{"formula": "cesium gold mercury telluride CsAuHgTe2", "sg": "Cmme, #67", "xc": "DFT-r2SCAN", "hole mass (harmonic mean over directions) [m_e]": 0.562, "shear modulus (Hill average) [GPa]": 5.18, "Young's modulus (Hill average) [GPa]": 14.03, "Poisson's ratio (Hill average)": 0.354, "longitudinal speed of sound in a polycrystal [km/s]": 1.827}
{"formula": "cubic double perovskite NbYBa2O6", "case": "+2.4% biaxial strain in the (001) plane", "xc": "PET-OMAD-S (machine-learned potential)", "volume [Å³ per atom]": 15, "experimental value": "unstrained NbYBa2O6 (Fm-3m): volume = 14.99 Å³/atom (diffraction)"}
{"formula": "CTe2", "sg": "Pbcn", "case": "-1.6% biaxial strain in the (001) plane", "xc": "HSE06+D3", "calculated band gap [eV]": 1.4}
{"formula": "SnPb5S3Te3", "sg": "P3m1, #156", "case": "+2.4% uniaxial strain along [0001]", "xc": "DFT-r2SCAN", "mean electron effective mass [electron masses]": 0.19}